{"compound": "BaSrPb2O6", "space_group": "P4/mmm", "method": "SevenNet-l3i5 (machine-learned potential)", "remark": "without LO-TO splitting", "highest zone-center phonon [cm-1]": 577}
{"compound": "Pb2HfZrO6", "space_group": "Fm-3m", "system": "on the lattice of Pb2HfTiO6", "method": "SCAN", "calculated band gap [eV]": 2.80}
{"compound": "AgCuAu2Sn2", "space_group": "Cmcm", "system": "+2.4% biaxial strain in the (001) plane", "method": "PBE", "volume [Å³/atom]": 20.3}
{"compound": "Sc2InN3", "space_group": "P-3m1", "method": "LDA", "electron effective mass [m_e]": 0.50}
{"compound": "V₅MoN₆", "space_group": "P6̄m2", "system": "at the lattice parameters of Nb₅MoN₆", "method": "PBE", "density of states within about 0.4 eV of the Fermi level [states/eV per atom]": 0.374}
{"compound": "Ti3Co3GeSi2", "space_group": "P-62m", "method": "revTPSS", "density of states within about 0.2 eV of the Fermi level [states/eV per atom]": 0.761}
{"compound": "ZrAsBr", "system": "sheet, -1.2% uniaxial strain in its plane, at right angles to a shortest lattice vector", "method": "PET-OMat-S (machine-learned potential)", "energy relative to the unstrained cell [meV/atom]": 0.935, "uniaxial stress, positive in tension [N/m]": -0.587}
{"compound": "MoWS4", "space_group": "P-3m1", "method": "LDA", "calculated band gap [eV]": 0.73, "lab value": "MoWS4 (alloy, P63/mmc): band gap = 1.4 eV (photoluminescence at ambient conditions)"}
{"compound": "Sc3InN4", "space_group": "R-3m", "system": "+1.6% biaxial strain in the (0001) plane", "method": "LAK", "calculated smallest direct gap [eV]": 2.370}
{"compound": "Sr₂AlTaO₆", "space_group": "R3̄", "method": "PBEsol", "volume [Å³/atom]": 11.8}
{"compound": "Na₂PtO₂", "space_group": "Immm", "system": "biaxially strained by +2.4% in the (001) plane", "method": "PBE", "energy relative to the unstrained cell [meV/atom]": 7.815, "mean in-plane stress, positive in tension [GPa]": 3.823}
{"compound": "Hg₃ZnSe₂TeS", "space_group": "Pm", "system": "biaxially strained by -2% in the (001) plane", "method": "PBEsol", "energy relative to the unstrained cell [meV/atom]": 5.574, "mean in-plane stress, positive in tension [GPa]": -1.546}
{"compound": "In₃B₃P₅As", "space_group": "P3m1", "system": "ε_[0001] = -1%, uniaxial", "method": "PBE", "volume [Å³/atom]": 18.8}
{"compound": "Mg₂Pb₃Se₅", "space_group": "I4/mmm", "system": "ε_[100] = -1.6%, uniaxial", "method": "HSE03", "calculated smallest direct gap [eV]": 0.964}
{"compound": "FeNi₄S₈", "space_group": "R3̄m", "method": "PET-OMat-S (machine-learned potential)", "remark": "without LO-TO splitting", "highest zone-center phonon [cm-1]": 344}
{"compound": "ZrNbO₄", "space_group": "P2₁2₁2", "method": "r2SCAN", "remark": "doubtful: a missing or small moment may come from starting with too little spin, or none", "density of states within about 0.4 eV of the Fermi level [states/eV per atom]": 0.471}